First-principles data

## Ag8InAl2 (P-1)
r2SCAN meta-GGA results
volume: 17.8 Å³ per atom

## TiNb3Ge2C2 (P3m1)
r2SCAN meta-GGA results
volume: 14.1 Å³ per atom

## Cr2LaSi2C (#123)
r2SCAN meta-GGA results
volume: 15.0 Å³ per atom

## BaPbSnCl6 (P42nm)
r²SCAN+rVV10 results
volume: 34.3 Å³ per atom

## CsC3ON3 (#14)
r2SCAN meta-GGA results
volume: 17.9 Å³ per atom
measured: volume = 18.08 Å³/atom (296 K, diffraction)

## NbMg14Sb (#187)
r2SCAN meta-GGA results
volume: 21.9 Å³ per atom

## Cr3NiRh6 (P21/m)
r2SCAN meta-GGA results
volume: 13.2 Å³ per atom

## PtAuAl2 (P4mm)
r2SCAN meta-GGA results
volume: 15.8 Å³ per atom

## Nb3AsN (#63)
r2SCAN meta-GGA results
volume: 14.6 Å³ per atom

## ordered Ba0.25Sr0.75Cl2 (#221)
r²SCAN+rVV10 results
volume: 29.1 Å³ per atom

## Al4Pd5Ta (#123)
r2SCAN meta-GGA results
volume: 14.6 Å³ per atom

## AlPtCoTi (#216)
r2SCAN meta-GGA results
volume: 14.0 Å³ per atom

## Pt2Co2GeSi (#99)
r2SCAN meta-GGA results
volume: 13.2 Å³ per atom

## C16H38Cl2CuN6O8 (#2)
r²SCAN+rVV10 results
volume: 8.2 Å³ per atom

## RhInSr2O6 (#14)
r2SCAN meta-GGA results
volume: 13.0 Å³ per atom

## AlTa5B2 (#140)
r2SCAN meta-GGA results
volume: 14.4 Å³ per atom